DFT results

| formula | space group | system | measured | functional | remark | result |
|---|---|---|---|---|---|---|
| cubic strontium difluoride | #225 | (110) biaxial strain, ε = +2% | SrF2 (Fm-3m): electronic permittivity = 2.07 (on a single crystal); unstrained SrF2 (Fm-3m): refractive index = 1.438 (at 589 nm, 298 K) | DFT (PBEsol) | - | lowest optical phonon at the zone centre (negative if imaginary) 190.2 cm⁻¹; mean electronic relative permittivity 2.264; long-wavelength refractive index (mean over directions) 1.505 |
| hexagonal MoWS4 | #187 | - | MoWS4 (alloy, P63/mmc): band gap = 1.4 eV (photoluminescence at ambient conditions) | rVV10 | - | calculated band gap 0.8 eV |
| PbTi2SnS6 | P4/mmm | - | - | DFT (PBE) | - | formation energy -0.7 eV/atom |
| K3Ru2OBr10 | I4/mmm | - | - | DFT (PBEsol) | - | density of states within about 0.4 eV of the Fermi level 0.500 states/eV per atom |
| cubic trilithium bismuthide | #225 | (001) biaxial strain, ε = +1.2% | - | PBE+D3(BJ) | - | lowest optical phonon at the zone centre (negative if imaginary) 180.5 cm⁻¹ |
| orthorhombic Mg2Hg2STe3 | #25 | - | - | WC | doubtful: it includes the strain energy of another functional's geometry | formation energy -0.6 eV/atom |
| cubic ruthenium monoaluminide | #198 | constrained to the RuSi lattice | unstrained RuAl (Pm-3m): bulk modulus = 208 GPa (polycrystal, experimental column of Table 8) | PET-MAD-S 1.6 (machine-learned potential) | - | bulk modulus 222 GPa |
| hexagonal W3MoS8 | #187 | - | - | r2SCAN+D3(BJ)-ATM+SOC | - | hole mass (harmonic mean over directions) 0.717 m_e |
| L21 TiNi2In | - | - | - | MACE-MPA-0 (machine-learned potential) | - | volume 14 Å³/atom |
| monoclinic PtCu | #5 | - | - | DFT (PBEsol) | - | volume 13 Å³/atom |
| Cd3SSeTe | P3m1 | +3% biaxial strain in the (0001) plane | - | PET-OMat-S (machine-learned potential) | without LO-TO splitting | highest zone-center phonon frequency 248 cm-1 |
| orthorhombic InGaAlAs3 | #25 | uniaxial strain ε = +0.75% along [001] | - | DFT (PBEsol) | - | lattice constant a 4.099 Å; lattice constant b 12.31 Å; lattice constant c 5.853 Å; density 4.904 g/cm³; mean distance to the nearest neighbour 2.490 Å; shortest distance from As to its first shell of neighbours 2.456 Å |